{"formula": "akimotoite (MgSiO3)", "sg": "R-3", "case": "-3% biaxial strain in the (11-20) plane", "xc": "HSE06+BSE", "reflectance at 589 nm [%]": 7.923, "refractive index at 589 nm": 1.784, "refractive index at 193 nm": 2.003, "absorption index k at 193 nm": 0.000, "experimental value": "unstrained MgSiO3 (enstatite): refractive index 1.65 (approximate average index)"}
{"formula": "epsilon-FeSi", "sg": "P213", "case": "-1.5% biaxial strain in the (110) plane", "xc": "HSEsol", "calculated smallest direct gap [eV]": 1.430, "median of the energy distribution of optical transitions [eV]": 3.733, "experimental value": "unstrained FeSi (cubic FeSi (B20), P213): smallest direct gap 0.07 eV (single crystal, 7 K, spectroscopic ellipsometry)"}
{"formula": "RhCo₇ intermetallic", "sg": "P6̄m2", "xc": "PET-OMat-S (machine-learned potential)", "remark": "without LO-TO splitting", "maximum zone-center phonon frequency (no LO-TO splitting) [cm⁻¹]": 272}
{"formula": "ordered Sc₀.₄In₀.₂Ga₀.₄N", "sg": "I4mm", "xc": "PBEsol", "median of the energy distribution of optical transitions [eV]": 5.178}
{"formula": "ZnGa₃ intermetallic", "sg": "P4/mmm", "case": "[110] axis strained uniaxially by +0.5%", "xc": "PBEsol", "DOS within ~0.2 eV of E_F [states/eV per atom]": 0.396, "⟨v_F⟩ [10⁵ m/s]": 11.92, "uniaxial stress (tension positive) [GPa]": 0.459}
{"formula": "rhombohedral sulphur", "sg": "R3̄", "xc": "HSE06+D3", "lattice constant a [angstrom]": 10.91, "ρ_calc [g/cc]": 2.050, "average nearest-neighbour interatomic distance [angstrom]": 2.044, "shortest center-to-vertex distance in the S coordination polyhedron [angstrom]": 2.044, "maximum first-shell bond length around sulfur [angstrom]": 2.044, "experimental value": "a = 10.818, c = 4.28 Å (diffraction), density 2.14 g/cm³ (epsilon rhombohedral (S6 rings))"}
{"formula": "Fe₂PtPdNi₂ intermetallic", "sg": "P4/mmm", "xc": "v2-sregTM", "magnetic moment [μ_B/atom]": 1.28}
{"formula": "VNi", "sg": "P4/mmm", "xc": "MEAM (force field)", "elastic stiffness coefficient c11 [GPa]": 291.5, "elastic stiffness coefficient c12 [GPa]": 120.7, "elastic stiffness coefficient c13 [GPa]": 151.2, "elastic stiffness coefficient c33 [GPa]": 439.4, "elastic stiffness coefficient c44 [GPa]": 113.7}